Simulation summary

With MS-B86bl, we obtain for a Pd2PtGe2(010) slab (No. 36) (slab thickness = 6.8 Å) (remark: doubtful: it includes the strain energy of another functional's geometry) a surface energy of 0.92 J m-2.
With r2SCAN+SOC, we obtain for a neutral H interstitial (H_i) in Ba4Se2IBr (No. 10) (32-atom supercell, referenced to the pure elements) (remark: doubtful: it includes the strain energy of another functional's geometry) a formation energy E_f of -0.61 eV.
Calculations on a neutral Zn antisite on the Zr site (Zn_Zr) in ZrMoZn4 (No. 216) (24-atom supercell, referenced to the pure elements) with HSE06 (remark: doubtful: it includes the strain energy of another functional's geometry) yield a formation energy E_f of 2.85 eV.
Calculations on MgZnIn2Si2N6 (No. 1) with r²SCAN yield a cell volume per atom of 12.0 Å3/atom.
With r²SCAN, we obtain for CdZn2HgSTe3 (Amm2) a cell volume per atom of 29.3 Å3/atom.
Calculations on La3Cu (No. 44) with PBEsol (remark: without LO-TO splitting) yield a highest phonon wavenumber at q = 0 (without LO–TO splitting) of 124 1/cm.
Calculations on a neutral vacant Hf site (Vac_Hf) (next to 3 S, 2 Se and 1 Te) in Hf3S2SeTe3 (No. 8) (27-atom supercell, referenced to the pure elements) with HSE06+D3(BJ) (remark: doubtful: it includes the strain energy of another functional's geometry) yield a formation energy E_f of 6.08 eV.
Calculations on a MgNi2Al(110) slab (No. 225) (slab thickness = 10.3 Å) with r²SCAN yield a density of electronic states g(E) within roughly 0.2 eV on either side of the Fermi level of 0.530 states/eV per atom.
Calculations on a neutral vacant N site (Vac_N) (next to 2 Al and 4 Sc) in YSc3Al2N6 (No. 12) (36-atom supercell, referenced to the pure elements) with HSE06 (remark: doubtful: it includes the strain energy of another functional's geometry) yield a formation energy E_f of 3.78 eV.
Calculations on a neutral Se vacancy (site 3 of 5) in Cd5HgSe5Te (Cm) (36-atom cell) with r2SCAN0 yield a calculated max. energy gap near E_F of 2.632 eV and a calculated energy separation between the highest filled and lowest empty states of 2.632 eV.
Calculations on a MnPdNiGa(100) slab (No. 119) (slab thickness = 3.8 Å) with HSE06 yield a net spin moment of 1.17 μ_B/atom.
Calculations on Li3AgCd2Ge2Se6Te2 (P1) with GW (G0W0@r2SCAN) yield a calculated band gap of 1.71 eV.
With PBEsol0, we obtain for Cs3Li3Fe3AsS5 (No. 1) (middle dopant–dopant configuration) (remark: doubtful) a calculated max. energy gap near E_F of 1.569 eV and a calculated energy separation between the highest filled and lowest empty states of 1.569 eV.
With HSE06, we obtain for a Li3UO4(100) slab (No. 139) (slab thickness = 6.7 Å) a highest spin magnetic moment among all atomic sites of 1.085 Bohr magnetons.
With r2SCAN+D3(BJ)-ATM, we obtain for a RuIrCu(001) slab (No. 129) (slab thickness = 10.8 Å) a surface energy of 3.62 J m-2.
Calculations on HfTi3Ta4Si4 (No. 38) with PBEsol yield a density of electronic states g(E) within roughly 0.4 eV on either side of the Fermi level of 0.562 states/eV per atom and an energy relative to the composition-weighted average of TiTaSi and HfTaSi in their I4/mmm forms of 10.07 meV/atom.
Calculations on a sheet of InGaTe2 (P-3m1) (2 layers) with HSE06+D3 yield an average nearest-neighbor distance of 2.690 Å, a vertical distance between the top and bottom atoms of 14.13 Å and a mean interlayer d-spacing of 8.969 Å.
Calculations on SrBeAsH (P3m1) with HSE06 yield a cell volume per atom of 16.2 Å3/atom.
Calculations on Sb substituting for V in alpha-V2O5 (Pmmn) (1 in 8) with PBEsol yield a calculated max. energy gap near E_F of 1.246 eV and a calculated energy separation between the highest filled and lowest empty states of 1.246 eV. As measured, undoped V2O5 (orthorhombic layered (Pmmn)) has an optical gap of 2.3 eV (single crystal, 300 K, transmission EELS).
Calculations on a La substitutional on Ti (La_Ti) in rock-salt TiC (1/16 substitution) with HSE06 yield an energy of substitution of 7.68 eV.
Calculations on PtSnS (No. 29) with PBEsol yield an electron effective mass of 0.21 m0.
Calculations on Ti substituting for Y in ThSi2-type YSi2 (I41/amd) (1 in 10) with r²SCAN yield a lattice parameter along the a axis of 3.907 Å, a cell length c of 14.83 Å, an average bond length at the dopant site (12 nearest neighbors) of 3.038 Å and a change in average atomic volume of -1.636 %.
With PBEsol, we obtain for a RhTaO4(001) slab (No. 13) (slab thickness = 7.7 Å) a surface energy of 1.78 J m-2.
With r²SCAN, we obtain for Ca2BiF (No. 129) a hole effective mass (harmonic mean over directions) of 0.347 m0.